CdTe (R3m); DSH; calculated smallest direct gap: 1.821 eV; vs lab value: CdTe (F-43m): band gap = 1.49 eV (300 K)
Ga1 La3 O12 Sc4 (P-1, no. 2); HSE06; calculated smallest direct gap: 4.785 eV
Ag1 As1 Sc2 Se2 (I-4m2, no. 119), keeping the AgGa<sub>2</sub>AsSe<sub>2</sub> lattice; PBE0; calculated smallest direct gap: 2.705 eV
Ba2AuBi (Fm-3m); evGW0@r2SCAN; calculated smallest direct gap: 1.314 eV
ordered Hf<sub>0.75</sub>Ti<sub>0.25</sub>RhSb (P-43m, no. 215); r²SCAN; calculated smallest direct gap: 1.179 eV
Cu2CdSiS2Se2 (Fmm2), at 2 GPa; evGW0@r2SCAN; calculated smallest direct gap: 1.537 eV
Mg1 Te6 Zn5 (P3m1, no. 156), (10-10) in-plane biaxial strain of +1.6%, no out-of-plane cell relaxation; TPSSh; calculated smallest direct gap: 1.918 eV
monteponite (cadmium monoxide), (001) in-plane biaxial strain of +2.4%, no out-of-plane cell relaxation; HISS (remark: doubtful); calculated smallest direct gap: 3.035 eV; vs lab value: unstrained CdO (rocksalt, Fm-3m): smallest direct gap = 2.3 eV (optical band gap)
In2GaAl3As6 (P31m); HSE06; calculated smallest direct gap: 1.560 eV
ZrTe2S6 (C2/m), -2% biaxial strain in the (001) plane; HSE06+D3(BJ); calculated smallest direct gap: 1.216 eV; energy relative to the unstrained cell: 5.071 meV/atom; mean in-plane stress, positive in tension: -1.868 GPa
TlRbBi2S4 (C2), on the lattice of CsRbBi2S4; r²SCAN; calculated smallest direct gap: 1.711 eV
ordered Sc<sub>0.5</sub>Al<sub>0.5</sub>N (R3m, no. 160), biaxially strained by -1% in the (11-20) plane; HSE06; calculated smallest direct gap: 4.361 eV
hawleyite (cadmium monosulfide), -1.5% strain applied along the [111] axis; PBEsol; calculated smallest direct gap: 0.932 eV; vs lab value: unstrained CdS (sphalerite, F-43m): band gap = 2.4 eV
Cu2 S3 Si1 (Cmc2<sub>1</sub>, no. 36), biaxially strained by +2.25% in the (010) plane; LDA; calculated smallest direct gap: 1.203 eV; vs lab value: unstrained Cu2 S3 Si1 (Cc): band gap = 2.56 eV (powder)
Cd1 O2 Rb2 (I4/mmm, no. 139); HSE06; calculated smallest direct gap: 2.986 eV
ordered MgS<sub>0.5</sub>Se<sub>0.5</sub> (R-3m, no. 166), biaxially strained by +1% in the (0001) plane; RS-DDH; calculated smallest direct gap: 3.875 eV
ordered Mg<sub>0.25</sub>Cd<sub>0.5</sub>Hg<sub>0.25</sub>Te (P-42m, no. 111); HISS; calculated smallest direct gap: 1.787 eV
Ga1 N3 Sc2 (I4/mmm, no. 139), (001) in-plane biaxial strain of +2%, no out-of-plane cell relaxation; ωB97X; calculated smallest direct gap: 6.428 eV
Ag1 Cu1 Ga2 Se4 (I-4, no. 82), under an applied pressure of 4 GPa; HSE06; calculated smallest direct gap: 1.525 eV
ordered Cd<sub>0.75</sub>Hg<sub>0.25</sub>S<sub>0.5</sub>Se<sub>0.5</sub> (R3m, no. 160), +3.38% shear deformation between [0001] and [11-20]; r2SCAN+D3(BJ)-ATM; calculated smallest direct gap: 0.516 eV
C2 Si1 Zr1 (P6<sub>3</sub>mc, no. 186), biaxially strained by -1.5% in the (0001) plane; HSE06; calculated smallest direct gap: 1.539 eV; energy relative to the unstrained cell: 6.687 meV/atom; mean in-plane stress, positive in tension: -5.431 GPa
Ba2 Hf1 O4 (Pbam, no. 55); r²SCAN; calculated smallest direct gap: 3.492 eV
Au1 Cs1 O1 (Cmcm, no. 63); HSE06; calculated smallest direct gap: 2.792 eV
Ca2 F1 P1 (Pmmn, no. 59), (001) in-plane biaxial strain of +3%, no out-of-plane cell relaxation; evGW0@r2SCAN; calculated smallest direct gap: 2.642 eV